Simulation summary

Task: estimate the MACE-MPA-0 (machine-learned potential) result for RhSnTe (P21/c) (-3% biaxial strain in the (010) plane).
Answer: volume 22.2 Å³ per atom

Q: What does r²SCAN give for CsRb2Au3Sb2 (R-3m)?
A: The threshold energy for strong absorption (10 per micrometer) is 2.024 eV, the reflectivity at 589 nm is 39.48 %, the index of refraction n for 589 nm light is 4.229, the extinction coefficient κ (λ = 589 nm) is 0.781, the index of refraction n for 193 nm light is 1.206 and the extinction coefficient κ (λ = 193 nm) is 1.234.

Task: estimate the LAK result for Cu2ZnSnS4 (Ama2) (remark: doubtful: it includes the strain energy of another functional's geometry).
Answer: energy difference ΔE with respect to the I-42m ordered configuration 99.31 meV atom⁻¹

Task: estimate the MACE-MPA-0 (machine-learned potential) result for AlIn3NSb3 (P3m1).
Answer: elastic stiffness constant C44 11.95 GPa, VRH Poisson's ratio 0.445, Vickers hardness predicted by an empirical model 0.804 GPa, vL (polycrystal) 3.173 km s⁻¹, isotropic aggregate VS 0.999 km s⁻¹ and Debye temperature from elastic wave velocities 110.0 K

Q: What does GAM give for LaPdSn4 (Cmcm) (remark: doubtful: it includes the strain energy of another functional's geometry)?
A: The ΔEf is -0.36 eV per atom.

Task: estimate the WC result for WPd3 (P4/mmm).
Answer: density of states within about 0.2 eV of the Fermi energy 0.791 states/eV per atom and avg. Fermi velocity vF 4.616 10⁵ m/s

Task: estimate the r²SCAN-L result for WCuNi6 intermetallic (P4/mmm) (remark: doubtful: it includes the strain energy of another functional's geometry).
Answer: ΔEf -0.05 eV per atom

Q: What does GGA-PBEsol give for Sr4MgTe5 (I4/mmm)?
A: The harmonic average of the effective mass of holes over crystal directions is 0.344 m₀.

Q: What does MACE-MPA-0+D3(BJ) (machine-learned potential) give for ordered Mg0.5Zn0.5O (R-3m)?
A: The structural energy difference relative to the Pna21 form is -10.84 meV atom⁻¹.

Task: estimate the GGA-PBEsol result for Al2Zr6PN (C2/m).
Answer: density of states within about 0.2 eV of the Fermi energy 0.597 states/eV per atom

Q: What does GGA-PBEsol give for Pb2FeTaO6 (P4/mmm) (remark: not the ground state; doubtful)?
A: The volume is 12.5 Å³ per atom.

Q: What does HSE give for the lead tin selenide Pb4SnSe5 (R-3m) (under 3 GPa)?
A: The theoretical minimum direct band gap is 0.291 eV.

Task: estimate the TASK result for CaPb2Te3 (Immm) (+0.5% uniaxial strain along [010]).
Answer: harmonic average of the effective mass of holes over crystal directions 0.208 m₀

Q: What does GGA-PBEsol give for the titanium molybdenum silicide Ti3MoSi4 (Pmmm) ((001) in-plane biaxial strain of -1.5%)?
A: The volume is 13.9 Å³ per atom.

Q: What does GGA-PBEsol give for the barium tin hafnium oxide Ba3SnHf2O9 (P4/mmm) (under 1.5 GPa)?
A: The volume is 14.2 Å³ per atom.

Task: estimate the SCAN result for TlHgN3O6 (R3).
Answer: theoretical band gap 1.47 eV

Q: What does PET-OMat-S (machine-learned potential) give for CoPd2 intermetallic (I4/mmm)?
A: The volume is 14.0 Å³ per atom.

Task: estimate the BEEF-vdW result for barium nickelate (P6_3mc) ((0001) in-plane biaxial strain of +1.5%).
Answer: volume 14.2 Å³ per atom
In experiments on unstrained BaNiO3 (P63mc), the volume is 13.20 Å³/atom (diffraction).

Task: estimate the MS2 result for barium titanium selenide (P3m1) (under +4.5% shear between [0001] and [11-20]).
Answer: theoretical minimum direct band gap 0.915 eV
Measurements on unstrained BaTiSe3 (P31c) find a band gap of 0.2 eV (lowest absorption edge in polarised infrared transmission).

Task: estimate the vdW-DF2 result for ScRu2Co intermetallic (P4/mmm).
Answer: volume 15.4 Å³ per atom

Task: estimate the rSCAN result for Sn3TiS6Te2 (P3m1).
Answer: density of states within about 0.4 eV of the Fermi energy 0.276 states/eV per atom

Q: What does r²SCAN+rVV10 give for ScHSSe (Cmc2_1) ((010) in-plane biaxial strain of +2%)?
A: The strain energy per atom is 5.736 meV atom⁻¹ and the average of the two in-plane principal stresses (tension taken as positive) is 2.086 GPa.

Q: What does r²SCAN give for the lutetium molybdenum carbide Lu2Mo2C3 (C2/m)?
A: The reflectivity at 589 nm is 44.98 %, the index of refraction n for 589 nm light is 3.277, the extinction coefficient κ (λ = 589 nm) is 2.352, the index of refraction n for 193 nm light is 2.127 and the extinction coefficient κ (λ = 193 nm) is 2.033.

Q: What does PET-OMAD-S (machine-learned potential) give for Sr4Mg4SnGe3 (Pm)?
A: The volume is 26.0 Å³ per atom.